Zn₂PN₃ (Cmc2₁), ε = +2% along [100], all other strain components zero by LMBJ → calculated Eg 3.81 eV [experiment: Zn2PN3 (Cmc21): optical gap = 3.7 eV (at an unstated temperature, by diffuse reflectance spectroscopy, on a powder)]
Sc₂InGaN₄ (P4mm) by M06-SX → calculated Eg 1.74 eV
RbCsMgBrCl₃ (I4mm), under biaxial strain of +3% in the (001) plane by HSE06 → calculated Eg 5.61 eV
CuGeTe (Pmn21) by HISS+SOC → calculated Eg 0.00 eV
In₃Al₂NSb₄ (R3m) by rSCAN → calculated Eg 0.00 eV
MgZnTiSnO6 (R3) by HSE06 → calculated Eg 4.59 eV
Sc3As2Bi (P-3m1) by PBEsol → calculated Eg 0.00 eV
NaLi₂BrI₂ (I4/mmm), pressure: 4 GPa by PBEsol → calculated Eg 4.41 eV
ZrTi₂InB (P4/mmm) by HISS → calculated Eg 0.00 eV
TaNiGa (F-43m), -2% biaxial strain in the (001) plane by HSE06 → calculated Eg 0.23 eV
Cd₃SbBr₂Cl (Pm) by sX-LDA → calculated Eg 0.96 eV
ordered Hg₀.₂Zn₀.₈Te (R3m), pressure: 1 GPa by AM05 → calculated Eg 0.44 eV
Hf₂SnN (R3m) by LDA+SOC → calculated Eg 0.00 eV
HfTiNS (R3m) by HSE06 → calculated Eg 0.00 eV
Zr₆GaSi (Pm-3), keeping the Nb₆GaSi lattice by r2SCAN → calculated Eg 0.00 eV
NiCu2Sn (Amm2), on the lattice of AgCu2Sn by r2SCAN → calculated Eg 0.00 eV
SrBi₂Sc₂O₇ (R32) by TASK → calculated Eg 5.02 eV
K2NiF4-type barium orthostannate, +0.5% axial strain in the [001] direction by GW (G0W0@HSE06) → calculated Eg 5.08 eV
Be₃Zn₃S₂Se₄ (Cm) by HSE06 → calculated Eg 3.50 eV
CoPt₄Ni (P4/mmm), +0.75% axial strain in the [100] direction by HISS → calculated Eg 0.00 eV
B2 RhAl (Pm-3m), +2% uniaxial strain along [110], other dimensions held by r²SCAN+D3(BJ) → calculated Eg 0.00 eV
LiIrS2 (P63/mmc) by LDA → calculated Eg 0.70 eV
Zn₇S₂Te₅ (R3m) by PBE0+SOC → calculated Eg 1.63 eV
SnSi₆C (Pm) by LDA → calculated Eg 0.00 eV